Crystal & Symmetry & Case & Method & Result & measured \\
\hline
ordered Mg$_{0.25}$Zn$_{0.75}$S & Cm, No. 8 & - & PBE+D3(BJ) & directionally averaged hole effective mass (harmonic mean) 0.522 mₑ & - \\
Se & P3$_{1}$21, No. 152 & 1.5 GPa & r²SCAN+rVV10+SOC & lowest optical-branch frequency at the BZ center (negative for an imaginary mode) 123.9 cm^-1 & - \\
NiWMo$_{2}$ & Cmm2, No. 35 & -1.6% uniaxial deformation along [100] & PBE & electronic density of states near the Fermi level (within about 0.2 eV) 0.761 states/eV per atom; mean Fermi speed 4.705 10⁵ m/s; strain-induced change in total energy 2.373 meV per atom; σ (uniaxial, tension positive) -3.520 GPa & - \\
PtNi3Si4 & Pm & +1.5% biaxial strain in the (001) plane & PBEsol & atomic volume 12.8 A^3/atom & - \\
ThCr2Si2-type LaIr$_{2}$Si$_{2}$ & - & - & PBEsol & electronic density of states near the Fermi level (within about 0.2 eV) 0.383 states/eV per atom; direction-averaged ω$_{p}$ 4.025 eV; ω$_{p}$ (basal plane) 3.339 eV; Drude plasma energy ħω_p along the c axis 5.129 eV; directionally averaged resistivity–mean free path product 16.52 10⁻¹⁶ Ω m²; ρ$_{0λ}$ within the basal plane 21.98 10⁻¹⁶ Ω m² & - \\
Al2ScInN4 & P2/m & +1.6% uniaxial strain along [001] & GW (G0W0 from PBEsol) & computed bandgap 2.91 eV & - \\
ordered PtGe$_{0.25}$Si$_{0.75}$ & Pm, No. 6 & (100) biaxial strain, ε$_{∥}$ = -3.6%, ε$_{⊥}$ = 0 & PW91+SOC & electronic density of states near the Fermi level (within about 0.2 eV) 0.248 states/eV per atom & - \\
cubic BaSnO3 & Pm-3m & - & PBE & computed minimum direct band gap 1.419 eV & smallest direct gap = 3.57 eV (cubic perovskite, single crystal, 300 K, STEM-EELS) \\